[WC] Ti₃MnFe₂ (space group P4/mmm): net magnetic moment = 0.1 μB/atom
[LDA+SOC] Fe3Si (space group Fm-3m): net magnetic moment = 1.2 μB/atom; vs expt.: saturation moment per atom = 1.2 μB (DO3, extrapolated to 0 K)
[PBEsol+U] MoMn₂O₆ (space group P3̄1m): net magnetic moment = 0.9 μB/atom
[HSE06] BaCo2F6 (space group P-31m): net magnetic moment = 0.7 μB/atom
[r²SCAN] Ni₅Cu (space group P4/mmm), on the lattice of Ni5Ag: net magnetic moment = 0.6 μB/atom
[TASK] MgMnCu4Si2S8 (space group Pm): net magnetic moment = 0.3 μB/atom
[r²SCAN-L] AuNiO₂ (space group P6₃/mmc): net magnetic moment = 0.2 μB/atom
[HSE06] AuFeI₄ (space group I4̄) (remark: not the ground state): net magnetic moment = 0.8 μB/atom
[PBEsol] Mn₃CoNi₂ (space group Pmmm) (remark: not the ground state): net magnetic moment = 0.7 μB/atom
[AM05] Co₂B (space group C2/m): net magnetic moment = 0.6 μB/atom; vs expt.: Co2B (I4/mcm): saturation moment per atom = 0.5222 μB (single crystal, easy-axis spontaneous magnetization from Arrott-Belov plots)
[rVV10+SOC] FeB (space group Cmcm), +6.75% shear strain between [100] and [001]: net magnetic moment = 0.7 μB/atom; vs expt.: unstrained FeB (beta-FeB type, Pnma): saturation moment per atom = 0.55 μB (4 K, magnetometry)
[r²SCAN] MoMn₄ (space group I4/m) (remark: doubtful): net magnetic moment = 2.5 μB/atom
[PBEsol+U+SOC] β-Co₂As₂O₇: net magnetic moment = 0.5 μB/atom
[HISS] CoNi₃ (space group R3̄m), +1.6% biaxial strain in the (0001) plane (remark: doubtful: it relaxed to a cell whose proportions differ from the given one's by over 8%): net magnetic moment = 1.2 μB/atom; vs expt.: unstrained CoNi3 (alloy, Fm-3m): saturation moment per atom = 0.9625 μB (magnetic induction)
[HSE06] Ag₂AuCoO₄ (space group Pm), on the lattice of Na2AuCoO4: net magnetic moment = 0.0 μB/atom
[BEEF-vdW] KMnSe₂ (space group I4̄m2): net magnetic moment = 1.0 μB/atom
[LAK] MgY2Cu (space group P4mm), on the lattice of MgY2Ag: net magnetic moment = 0.0 μB/atom
[LDA] LaMnBiO₆ (space group P312) (remark: not the ground state): net magnetic moment = 0.3 μB/atom
[HSE06] Ta₃Fe (space group P4/mmm): net magnetic moment = 0.1 μB/atom
[PBEsol+SOC] Ti3NbC2N2 (space group Pmm2): net magnetic moment = 0.1 μB/atom
[optB86b-vdW] NiPSe3 (space group C2/m) (remark: not the ground state): net magnetic moment = 0.3 μB/atom
[HSE03] Heusler ScCo₂Sn: net magnetic moment = 0.7 μB/atom; vs expt.: saturation moment per atom = 0.255 μB (at 4.2 or 5 K)
[MS-PBEl] RuCo₂Ni₂ (space group C2/m): net magnetic moment = 0.9 μB/atom
[HSE06] L12 Ni₃In, +2.4% uniaxial strain along [001]: net magnetic moment = 0.4 μB/atom